Al5PAsSb3 [Imm2], under an applied pressure of 1 GPa by HSE => theoretical band gap 1.54 eV
wurtzite CdTe, -0.5% axial strain in the [0001] direction by HSE => theoretical band gap 1.56 eV; vs experimental value: CdTe (P63mc): band gap = 1.47 eV (film, UV-Vis absorption)
OsGe [P213], at the lattice parameters of OsSi by SCAN => theoretical band gap 0.54 eV
Ba2Zn [Amm2], on the lattice of Ba2Au by LAK => theoretical band gap 0.00 eV
L12 Pd3Sn [Pm-3m], +3.6% biaxial strain in (001), no Poisson relaxation by HSE => theoretical band gap 0.00 eV
RbAuICl [Cm], at the lattice parameters of KAuICl by evGW@r²SCAN => theoretical band gap 6.59 eV
TiCo2ZnGe2 [P-3m1], at the lattice parameters of ScCo2ZnGe2 by HSE => theoretical band gap 0.00 eV
CdHgZn2S4 [Cm], +1.5% uniaxial strain along [010] by evGW0@r²SCAN => theoretical band gap 2.22 eV
Mn6InGaC2 [Fm-3m] by PBEsol+SOC => theoretical band gap 0.00 eV
NbRu2Al [Fm-3m], +0.5% axial strain in the [111] direction by r²SCAN => theoretical band gap 0.00 eV
Ba4BiSbO8 [Cmmm] by evGW0@PBEsol => theoretical band gap 2.95 eV
Cs4SeS5 [Cm] by PBEsol+SOC => theoretical band gap 1.19 eV
CaPdZnGa2 [I-4m2] by HSE => theoretical band gap 0.00 eV
B3As2Sb [P3m1], (10-10) plane strained biaxially by -2.25% by B3PW91 => theoretical band gap 1.59 eV
LaSc2Br3At6 [Cm] by HSE06+D3(BJ) => theoretical band gap 1.81 eV
Sn6S2SeTe3 [C2/m], at the lattice parameters of Pb6S2SeTe3 by HISS+SOC => theoretical band gap 0.27 eV